Simulation summary

Within r²SCAN, Ag2GaAlO4 in P-6m2 (remark: doubtful) is found to have a phonon thermal conductivity along the c-axis at 300 K of 21.39 W/m-K. InGa4AlAs6 in P3m1, no. 156 was studied in r²SCAN (remark: doubtful), where its phonon thermal conductivity along the c-axis at 300 K equals 13.43 W/m-K. Ga2Al3P2Bi3 in R3m, no. 160 was studied in r²SCAN (remark: doubtful), where its phonon thermal conductivity along the c-axis at 300 K equals 7.712 W/m-K. In4AlSb5 in R3m, no. 160 was studied in r²SCAN (remark: doubtful: two programs disagree under PBEsol), where its phonon thermal conductivity along the c-axis at 300 K equals 8.834 W/m-K. Within r2SCAN+D3(BJ), BSe in R-3m (-0.8% biaxial strain in the (0001) plane) (remark: doubtful: the cell may not be fully relaxed) is found to have a phonon thermal conductivity along the c-axis at 300 K of 3.819 W/m-K. MgHgZn2Te4 in R3m, no. 160 was studied in GGA-PBEsol (remark: doubtful: two programs disagree under PBEsol), where its phonon thermal conductivity along the c-axis at 300 K equals 0.983 W/m-K. InAl4P4Sb in R3m, no. 160 was studied in r²SCAN (remark: doubtful: the differences between the cells may be largely numerical noise or rounding), where its phonon thermal conductivity along the c-axis at 300 K equals 17.08 W/m-K. ZnGa4P4S in R3m, no. 160 was studied in r²SCAN (remark: doubtful), where its phonon thermal conductivity along the c-axis at 300 K equals 29.87 W/m-K. Within GGA-PBEsol, behierite (BTaO4) (remark: doubtful) is found to have a phonon thermal conductivity along the c-axis at 300 K of 53.97 W/m-K. Within GGA-PBEsol, Al5P2As2Sb in R3m, no. 160 (remark: doubtful) is found to have a phonon thermal conductivity along the c-axis at 300 K of 13.10 W/m-K. Within r²SCAN, TaNO in I41md (remark: doubtful: two programs disagree under PBEsol) is found to have a phonon thermal conductivity along the c-axis at 300 K of 6.919 W/m-K. MgCdZn2Te4 in R3m was studied in r²SCAN (remark: doubtful), where its phonon thermal conductivity along the c-axis at 300 K equals 4.000 W/m-K. Hg2Zn3SSe4 in R3m was studied in r²SCAN (remark: doubtful), where its phonon thermal conductivity along the c-axis at 300 K equals 0.760 W/m-K. Within GGA-PBEsol, ZnSiN2 in R-3m (remark: doubtful) is found to have a phonon thermal conductivity along the c-axis at 300 K of 5.343 W/m-K. NaRbTa2S4 in P-3m1, no. 164 was studied in GGA-PBEsol (remark: doubtful: two programs disagree under PBEsol), where its phonon thermal conductivity along the c-axis at 300 K equals 3.238 W/m-K. Al2AsBi in R3m was studied in r²SCAN (remark: doubtful), where its phonon thermal conductivity along the c-axis at 300 K equals 8.239 W/m-K. InGa3Al4As8 in R3m was studied in GGA-PBEsol (remark: doubtful), where its phonon thermal conductivity along the c-axis at 300 K equals 11.03 W/m-K. Within r²SCAN, HgZn7S6Te2 in P3m1 (remark: doubtful) is found to have a phonon thermal conductivity along the c-axis at 300 K of 1.667 W/m-K. Within r²SCAN, AlBN2 in R3m, no. 160 (at 3 GPa) (remark: doubtful) is found to have a phonon thermal conductivity along the c-axis at 300 K of 40.45 W/m-K. Within r²SCAN, Ga5P4Sb in R3m, no. 160 (remark: doubtful) is found to have a phonon thermal conductivity along the c-axis at 300 K of 14.99 W/m-K. Within r²SCAN, AgGa3As2Se2 in P-4m2 (remark: doubtful) is found to have a phonon thermal conductivity along the c-axis at 300 K of 1.100 W/m-K. Within GGA-PBEsol, CuInS2 in R3m, no. 160 (remark: doubtful) is found to have a phonon thermal conductivity along the c-axis at 300 K of 2.877 W/m-K. In the lab, CuInS2 (chalcopyrite, I-42d) shows a thermal conductivity of 0.037 W/(cm K), or 3.7 W/(m K). Cd5HgS5Se in P3m1, no. 156 was studied in r²SCAN (remark: doubtful), where its phonon thermal conductivity along the c-axis at 300 K equals 1.229 W/m-K. Within r²SCAN, In4AlP4Sb in R3m, no. 160 (remark: doubtful: two programs disagree under PBEsol) is found to have a phonon thermal conductivity along the c-axis at 300 K of 6.063 W/m-K. Within r²SCAN, CuAl2PS2 in I-4m2, no. 119 (remark: doubtful) is found to have a phonon thermal conductivity along the c-axis at 300 K of 6.695 W/m-K. Cd2MgSeTe2 in P3m1, no. 156 was studied in GGA-PBEsol (remark: doubtful), where its phonon thermal conductivity along the c-axis at 300 K equals 3.552 W/m-K. Tl2AsBi in I-42d, no. 122 was studied in r²SCAN (remark: doubtful: two programs disagree under PBEsol; metallic, and in good metals electrons carry most of the heat; the lattice part leaves out scattering by electrons, so may be too high), where its phonon thermal conductivity along the c-axis at 300 K equals 0.561 W/m-K. anatase TiO2 in I41/amd, no. 141 was studied in r²SCAN (remark: doubtful: two programs disagree under PBEsol), where its phonon thermal conductivity along the c-axis at 300 K equals 7.018 W/m-K. Experiment gives TiO2 (I41/amd) a thermal conductivity of 4.3 W/(m K) (film, 345 nm, along c, 295 K, time-domain thermoreflectance). Within GGA-PBEsol, famatinite (Cu3SbS4) (remark: doubtful) is found to have a phonon thermal conductivity along the c-axis at 300 K of 6.467 W/m-K. Measurements on it find a thermal conductivity of 2.7 W/(m K) (300 K). In5P4As in R3m, no. 160 was studied in r²SCAN (remark: doubtful), where its phonon thermal conductivity along the c-axis at 300 K equals 27.26 W/m-K. CdHgZn2Te4 in P3m1 was studied in r²SCAN (remark: doubtful), where its phonon thermal conductivity along the c-axis at 300 K equals 1.166 W/m-K. Within r²SCAN, Sc4In2AlN7 in R3m (remark: doubtful) is found to have a phonon thermal conductivity along the c-axis at 300 K of 6.656 W/m-K.